DFT results

At the DFT (r2SCAN) level, substitutional indium on the silicon site (In$_{Si}$) in Sc$_5$Si$_3$ (P6$_3$/mcm, hexagonal) (1 out of 12) shows a substitutional energy of 1.23 eV.
At the r²SCAN+D3(BJ) level, a sheet of TiVSn$_2$S$_8$ (P2/m, monoclinic) (layer count 1) shows a DOS within ~0.2 eV of E$_F$ of 0.135 states/eV per atom, a spin polarization around the Fermi energy of 90.40 % and a largest local spin magnetic moment μ$_{spin}$ of 1.025 μB.
According to evGW@r²SCAN, Sr$_6$Se$_2$TeS$_3$ (Cm, monoclinic) has a computed bandgap energy of 3.68 eV.
According to DFT (r2SCAN), Sn$_2$CdPb$_2$SeTe$_4$ (Amm2, orthorhombic) has a ρ of 7.077 g/cc, a mean nearest-neighbor separation of 3.005 Å, a unit-cell edge length a of 6.371 Å, a length of lattice vector b of 6.372 Å, a lattice parameter c of 31.29 Å and a mean bond length at the Pb site for 6-fold coordination of 3.214 Å.
According to DFT-PBEsol, the (110) surface of Mg2Sc2MnS6 (C2/m) (10.4 Å film) has a surface energy per unit area of 0.80 J/m².
At the PET-MAD-S 1.6+D3(BJ) (machine-learned potential) level, ordered In$_{0.2}$Al$_{0.8}$As$_{0.2}$P$_{0.2}$Sb$_{0.6}$ (Cm, monoclinic) shows a volume of 26.5 Å^3/atom.
According to DFT-PBEsol, substitutional gold on the magnesium site (Au$_{Mg}$) in MgZr$_4$Cu (P4/mmm, tetragonal) (1 out of 4) has a DOS within ~0.4 eV of E$_F$ of 0.850 states/eV per atom.
At the DFT (r2SCAN) level, MoPt$_3$Cu$_2$ (110) (P4/mmm, tetragonal) (11.7 Å thick layer) shows a computed bandgap energy of 0.00 eV.
According to hybrid DFT (HSE06), substitutional arsenic on the sulfur site (As$_{S}$) (site 1 of 2) in BaCu$_2$SnS$_4$ (P3$_1$21, trigonal) (1 out of 12) has a computed width of the largest electronic gap close to E$_F$ of 1.083 eV and a computed ε(lowest unoccupied) − ε(highest occupied) of 0.000 eV. As measured, undoped BaCu2SnS4 (P3221) has a band gap of 1.88 eV (UV-vis diffuse reflectance).
According to hybrid DFT (HSE06), a neutral missing sulfur atom (v$_{S}$) in CuBiSF$_2$ (Cmcm, orthorhombic) (periodic cell with 30 atoms) has a computed width of the largest electronic gap close to E$_F$ of 2.505 eV and a computed ε(lowest unoccupied) − ε(highest occupied) of 2.505 eV.
At the hybrid DFT (HSE06) level, substitutional cadmium on the titanium site (Cd$_{Ti}$) in AlB2-type TiB$_2$ (P6/mmm, hexagonal) (1 out of 8) shows a DOS within ~0.4 eV of E$_F$ of 0.139 states/eV per atom.
At the DFT (r2SCAN) level, Ta$_6$Al$_7$ (10$\bar{1}$1) (R$\bar{3}$m, rhombohedral) (4.4 Å thick layer) shows a DOS within ~0.2 eV of E$_F$ of 0.675 states/eV per atom.
At the vdW-DF2 level, the (10-10) surface of Mg3Y3PdCu2 (P-62m) (19.2 Å film) shows a work function φ of 2.59 eV.
At the DFT-PBEsol level, the (010) surface of CsSnFBr2 (P21/m) (13.1 Å film) (remark: doubtful: the cells may differ in a second way, such as a distortion that only some of them made, so their differences needn't come from the stated change) shows an electron affinity (EA) of 2.52 eV.
At the r²SCAN+rVV10 level, MnO$_2$ (001) (Fd$\bar{3}$m, cubic) (4.0 Å thick layer) (remark: not the ground state) shows a largest local spin magnetic moment μ$_{spin}$ of 2.562 μB.
According to optB88-vdW, Li substituting for Mg in MgPtGa3 (I4mm) (11.1% Li) has a DOS within ~0.4 eV of E$_F$ of 0.337 states/eV per atom.
At the PET-MAD-S 1.6 (machine-learned potential) level, LaYNi$_2$O$_5$ (Pm, monoclinic) shows a volume of 12.3 Å^3/atom.
According to r²SCAN+SOC, Ti$_8$Si$_4$CdSb$_{11}$ (Imm2, orthorhombic) has a DOS within ~0.4 eV of E$_F$ of 0.436 states/eV per atom.
At the PET-OMat-S (machine-learned potential) level, NiAsO$_4$ (I4$_1$md, tetragonal) (remark: doubtful: the cell is unstable against strain in DFT) shows a G$_H$ of 92.05 GPa, an isotropic Young's modulus in the Voigt–Reuss–Hill (VRH) scheme of 229.1 GPa, a C11 of 303.9 GPa, a C12 of -4.34 GPa, a C13 of 106.3 GPa and a C33 of 374.4 GPa.
According to DFT (r2SCAN), Hg2Zn7CdS4Se6 (Cm) has an electron effective mass of 0.12 m₀.
According to PET-OMat-S (machine-learned potential), the (100) surface of InGa4P2As3 (I-4m2) (6.0 Å film) has a surface energy per unit area of 0.62 J/m².
At the DFT-PBEsol level, PtAgF$_4$ (Fmmm, orthorhombic) shows a unit-cell edge length a of 8.001 Å, a length of lattice vector b of 8.005 Å and a lattice parameter c of 10.54 Å.
According to hybrid DFT (HSE06), SrRuPF (101) (P4/nmm, tetragonal) (14.5 Å thick layer) has a computed bandgap energy of 0.00 eV.
At the hybrid DFT (HSE06) level, a sheet of UO$_2$Br shows a computed bandgap energy of 2.22 eV.